According to TASK, CB4Cl6O (R3m) (+4.5% shear strain between [11-20] and [0001]) (remark: doubtful) has a hole mass (harmonic mean over directions) of 5.217 m_e. At the PET-OMAD-S+D3(BJ) (machine-learned potential) level, C20H8S2 (P21/c) shows a volume of 10.0 Å³/atom. Measurements on C20H8S2 (P21/c) find a volume of 10.75 Å³/atom (173 K, diffraction). At the MACE-MPA-0 (machine-learned potential) level, MnAl12 (Im-3) (+0.75% biaxial strain in the (001) plane) shows an energy relative to the unstrained cell of 0.703 meV/atom and a mean in-plane stress, positive in tension of 0.949 GPa. According to MACE-MPA-0 (machine-learned potential), Ge3S2Te4 (P3m1, No. 156) (remark: doubtful: it includes the strain energy of another functional's geometry) has an energy of formation of 0.01 eV/atom. At the rev-vdW-DF2 level, MnFe3PtNi (Pmm2, No. 25) (remark: doubtful) shows a density of states within about 0.2 eV of the Fermi level of 0.982 states/eV per atom, a spin polarisation near the Fermi level of -14.84 % and a largest spin moment on one atom of 2.553 μB. According to r2SCAN, Sc8AsPBi6 (Immm, No. 71) (+1% biaxial strain in the (100) plane) has a volume of 25.5 Å³/atom. According to r2SCAN, MoGe2 (P6_222, No. 180) (+1.5% biaxial strain in the (0001) plane) has a lattice constant a of 4.878 Å, a lattice constant c of 6.705 Å, a density of 8.698 g/cm³, a mean distance to the nearest neighbour of 2.641 Å, a shortest distance from Mo to its first shell of neighbours of 2.642 Å and a longest distance from Mo to its first shell of neighbours of 2.817 Å. When unstrained MoGe2 (β, MoSi2 type, I4/mmm) is measured, the density is 8.91 g/cm³ (calculated from X-ray cell). At the r2SCAN level, Pb3HgTe4 (P-43m) shows a density of 6.151 g/cm³, a mean distance to the nearest neighbour of 2.982 Å, a lattice constant a of 7.112 Å and a mean distance from the Hg site to its 4 nearest neighbours of 2.880 Å. At the PBEsol level, Co2PtNi2Al5 (P4mm, No. 99) (P4mm order with 27% unlike pairs) shows a calculated band gap of 0.00 eV. According to r2SCAN, C40 TaSi2 (+0.75% biaxial strain in the (0001) plane) has a density of states within about 0.2 eV of the Fermi level of 0.321 states/eV per atom, an energy relative to the unstrained cell of 2.112 meV/atom and a mean in-plane stress, positive in tension of 3.135 GPa. At the PBEsol level, Cu2HgGeS4 (Ama2, No. 40) shows a volume of 19.8 Å³/atom. Experiment gives Cu2HgGeS4 (I-42m) a volume of 19.84 Å³/atom (diffraction). At the LDA level, IrNi6Au (P4/mmm, No. 123) (remark: doubtful: it includes the strain energy of another functional's geometry) shows an energy of formation of 0.06 eV/atom. According to HSE06+D3, Ga3AlTeSe3 (P3m1) (at 1 GPa) has a volume of 25.5 Å³/atom. At the HSE06 level, Cs2ZrBr5Cl (I4mm) shows a calculated smallest direct gap of 4.036 eV. According to HSE06, Li2BaSiO4 (I-42m, No. 121) (+1% biaxial strain in the (100) plane) (remark: doubtful) has a hole mass (harmonic mean over directions) of 1.202 m_e. At the LDA level, YAgCuPb (F-43m, No. 216) shows an energy of formation of -0.26 eV/atom.